First-principles data

r2SCAN-L gives Pt2SiZn (space group P21/m) an electronic DOS in a window of about ±0.2 eV centered on the Fermi energy of 0.374 states/eV per atom. HSE predicts that YbRu3B2 (space group P6/mmm) has an electronic DOS in a window of about ±0.2 eV centered on the Fermi energy of 0.549 states/eV per atom. SG4 gives Ba2BiHfO6 (space group P-1) (-2.4% biaxial strain in the (010) plane) an electronic DOS in a window of about ±0.2 eV centered on the Fermi energy of 0.243 states/eV per atom. rVV10 predicts that A15 AlNb3 (space group Pm-3n) (-1.5% uniaxial strain along [001], other dimensions held) has an electronic DOS in a window of about ±0.2 eV centered on the Fermi energy of 1.478 states/eV per atom. optPBE-vdW gives Bi2Rb2Sc2Se (space group I4/mmm) an electronic DOS in a window of about ±0.2 eV centered on the Fermi energy of 0.269 states/eV per atom. vdW-DF predicts that Ga2OSr6 (space group Fm-3m) has an electronic DOS in a window of about ±0.2 eV centered on the Fermi energy of 1.264 states/eV per atom. r²SCAN gives Fe2S2SeTe (space group Pm) (at 8 GPa) an electronic DOS in a window of about ±0.2 eV centered on the Fermi energy of 0.085 states/eV per atom. In the lab, Fe3N (P6322) shows an ordered moment of 2.2 μB (powder, for Fe, 4.2 K, time-of-flight neutron diffraction). PBEsol+SOC gives Fe3N (space group P-6m2) an electronic DOS in a window of about ±0.2 eV centered on the Fermi energy of 1.218 states/eV per atom, a largest local spin magnetic moment μ_spin of 2.079 μB and a highest atom-resolved orbital moment mL in absolute value of 0.062 μB. GGA-PBEsol predicts that Cr7Ge (space group Pm-3) has an electronic DOS in a window of about ±0.2 eV centered on the Fermi energy of 0.947 states/eV per atom. AM05 predicts that CoPd2CuSn4 (space group P3m1) has an electronic DOS in a window of about ±0.2 eV centered on the Fermi energy of 0.576 states/eV per atom. r²SCAN gives C2InV5 (space group Immm) an electronic DOS in a window of about ±0.2 eV centered on the Fermi energy of 0.544 states/eV per atom. MS0 gives CuO (space group P42/mmc) an electronic DOS in a window of about ±0.2 eV centered on the Fermi energy of 0.526 states/eV per atom and a mean Fermi speed of 3.120 10⁵ m/s.